Computed values

crystal  symmetry  theory  average volume per atom [Å3/atom]  measured
RaNiCm2O5  Immm  r2SCAN+U  14.9  -
C15H17FN2O2  P-1, No. 2  r2SCAN+rVV10  8.8  -
Ni2FeTi3(PO4)6  R3, No. 146  r2SCAN+U  12.0  -
RbAs4O6F  P6/mmm  r2SCAN+rVV10  17.5  -
WFe4Ir  F-43m, No. 216  r²SCAN  12.4  -
AgScW2O8  P1  r²SCAN  12.7  -
Gd3NbO7  Pnma, No. 62  r²SCAN  13.7  -
A15 V3Ir  Pm-3n, No. 223  r²SCAN  13.4  volume = 13.70 Å³/atom (diffraction)
C2H15MgNO11S  P-1, No. 2  r2SCAN+rVV10  8.2  volume = 8.62 Å³/atom (293 K, diffraction)
Na3Sc3ZrS8  R-3m  r²SCAN  21.4  -
CsYBeTe3  Cmcm, No. 63  r2SCAN+rVV10  34.6  -
Pd13Al2  P-1, No. 2  r²SCAN  14.7  -